DFT results

Compound	Symmetry	Case	experiment	Theory	Remark	Mean atomic volume [Å³ per atom]
Mn6S4SeTe	Cm	+1.5% uniaxial strain along [001]	-	HSE06	not the ground state	25.1
naphthalene (C10H8)	-	-	volume 9.51 Å³/atom (293 K, diffraction)	HSE06+D3(BJ)	-	9.2
Au2AgSn4 intermetallic	R-3m, no. 166	at a pressure of 6 GPa	-	r2SCAN	-	22.5
IrSeBr	Pmmn, no. 59	at a pressure of 3 GPa	-	BEEF-vdW	-	23.0
TaSi6CGe6	R3m	-	-	r2SCAN	-	20.0
Ca3Hg3As2Sb	P-62m, no. 189	-	-	MS1	-	25.4
barium antimonide BaSb3	P2_1/c, no. 14	at a pressure of 2 GPa	-	r2SCAN	-	34.9
niobium monocarbide	F-43m, no. 216	-	NbC (Fm-3m): volume 11.16 Å³/atom (diffraction)	PBEsol	-	13.8
rhenium molybdenum oxide Re3MoO12	Pmmm, no. 47	-	-	PBEsol	-	13.4
lutetium scandium copper oxide Lu2ScCuO6	P-1, no. 2	-	-	SevenNet-0 (machine-learned potential)	-	11.9
cerium fluorosulfide	P4/nmm, no. 129	-	volume 18.45 Å³/atom (diffraction)	r2SCAN	-	18.3
D022 tantalum trialuminide	I4/mmm, no. 139	-	volume 15.75 Å³/atom (293 K, diffraction)	HSEsol	-	15.4